Simulation summary

compound & symmetry & case & functional & remark & result & expt. \\
\hline
Heusler MnCo2Si & Fm-3m & - & PBEsol+SOC & - & near-Fermi-level density of states (DOS, window half-width ≈ 0.2 eV) 0.301 states/eV per atom; largest atomic spin magnetic moment 2.944 μB; magnitude of the largest atomic orbital magnetic moment 0.027 μB & ordered moment = 3.57 μB (Heusler, for Mn) \\
ScNi & Pm$\bar{3}$m, cubic & - & HSE06 hybrid DFT & - & near-Fermi-level density of states (DOS, window half-width ≈ 0.2 eV) 0.481 states/eV per atom; avg. Fermi velocity v$_{F}$ 8.393 10⁵ m/s & - \\
SnPbGe$_{4}$ & Imm2, orthorhombic & shear strain of +4.5% between the [010] and [100] directions & DFT (PBEsol) & - & lowest zone-centre optic mode frequency (negative when imaginary) 29.51 1/cm & - \\
MgLa$_{2}$SiO$_{6}$ & I4/m, tetragonal & biaxial ε$_{∥}$ = -1.2%, (001) plane & r2SCAN meta-GGA & - & cell length a 5.310 angstrom; c 7.717 angstrom; ρ$_{calc}$ 6.505 g/cm³; average nearest-neighbor distance ⟨d$_{NN}$⟩ 1.959 angstrom; shortest center-to-vertex distance in the Si coordination polyhedron 1.778 angstrom; longest Si–neighbour distance in the first coordination sphere 1.809 angstrom & - \\
SbI3Br2Cl6 & P-1 & at 6 GPa & rVV10 & - & lowest zone-centre optic mode frequency (negative when imaginary) 60.96 1/cm & - \\
In$_{4}$Al$_{2}$N$_{3}$P$_{3}$ & C222, orthorhombic & - & r2SCAN+rVV10 & - & computed energy band gap 0.0 eV & - \\
La$_{2}$B$_{2}$O$_{4}$SeS & Cm, monoclinic & - & r2SCAN meta-GGA & doubtful & hole effective mass (harmonic mean over directions) 0.543 m0 & - \\
ordered Mg$_{0.5}$Zn$_{0.5}$O & R3m, rhombohedral & at a pressure of 4 GPa & DFT (PBEsol) & - & volume 11 Å3/atom & - \\
SrTiV$_{2}$O$_{8}$ & P$\bar{3}$m1, trigonal & - & HSE06 hybrid DFT & - & computed smallest direct gap 3.834 eV & - \\
SnTiO$_{3}$ & P2$_{1}$/m, monoclinic & biaxial ε$_{∥}$ = +1.2%, (010) plane & r2SCAN+rVV10 & - & computed energy band gap 2.3 eV & unstrained SnTiO3 (R-3): band gap = 1.82 eV (powder, diffuse reflectance) \\
InSnSb & P63mc & -1.2% uniaxial strain along [0001] & r2SCAN meta-GGA & - & volume 30 Å3/atom & - \\
ordered Al$_{0.25}$Ga$_{0.75}$N & Pm$\bar{3}$m, cubic & - & r2SCAN meta-GGA & - & ρ$_{calc}$ 6.635 g/cm³; average nearest-neighbor distance ⟨d$_{NN}$⟩ 2.091 angstrom; cell length a 4.182 angstrom; mean bond length at the Al site for 6-fold coordination 2.091 angstrom; mean bond length at the Ga site for 6-fold coordination 2.091 angstrom & - \\
chalcopyrite CdSnAs2 & I-42d & +3% uniaxial strain along [110], other dimensions held & HSE06 hybrid DFT & - & computed smallest direct gap 0.190 eV; E$_{strain}$ 7.204 meV per atom; stress along the uniaxial loading direction (positive for tension) 2.551 GPa & unstrained CdSnAs2 (chalcopyrite, I-42d): band gap = 0.26 eV (298 K) \\
Nb$_{8}$Ag & I4/mmm, tetragonal & - & r2SCAN meta-GGA & - & volume 18 Å3/atom & - \\
HfTaGa & Fmmm, orthorhombic & - & DFT (PBEsol) & - & bulk elastic modulus 164 GPa & - \\
MgTi & Cmme, orthorhombic & - & HSE06 hybrid DFT & - & near-Fermi-level density of states (DOS, window half-width ≈ 0.2 eV) 0.375 states/eV per atom; avg. Fermi velocity v$_{F}$ 3.731 10⁵ m/s & - \\
clausthalite (PbSe) & - & shear strain of +5.4% between the [001] and [110] directions & HSE06 hybrid DFT & - & lowest zone-centre optic mode frequency (negative when imaginary) -26.36 1/cm & - \\
ScTiRh4Ge4 & Cmmm & - & r2SCAN meta-GGA & - & ρ$_{calc}$ 8.143 g/cm³; average nearest-neighbor distance ⟨d$_{NN}$⟩ 2.529 angstrom; cell length a 5.644 angstrom; unit-cell edge length b 10.17 angstrom; c 5.648 angstrom; mean bond length at the Sc site for 16-fold coordination 3.151 angstrom & - \\
RbAu$_{2}$PSe$_{4}$ & I222, orthorhombic & - & r2SCAN-L & - & volume 30 Å3/atom & - \\
Sb$_{4}$AlNAs$_{4}$ & I$\bar{4}$, tetragonal & - & HSE06 hybrid DFT & - & lowest zone-centre optic mode frequency (negative when imaginary) 61.61 1/cm & - \\
GaAlP2 & R-3m & +2% biaxial strain in the (0001) plane & PET-OMAD-S (machine-learned potential) & - & lowest zone-centre optic mode frequency (negative when imaginary) 54.04 1/cm & - \\
BaCdF$_{4}$ & Cmc2$_{1}$, orthorhombic & keeping the BaMgF$_{4}$ lattice & HSE06 hybrid DFT & - & computed energy band gap 6.4 eV & - \\
ordered CsK$_{0.5}$Na$_{1.5}$H$_{2}$F & C2, monoclinic & - & r2SCAN meta-GGA & doubtful: the cell and its end members may not have kept one structure & mixing energy relative to CsNa$_{2}$H$_{2}$F and CsK$_{2}$H$_{2}$F in the Immm structure 14.36 meV per atom & - \\
Sn2GeSTe2 & P3m1 & at 4 GPa & r2SCAN meta-GGA & without LO-TO splitting & highest optical phonon frequency at Γ 211 1/cm & - \\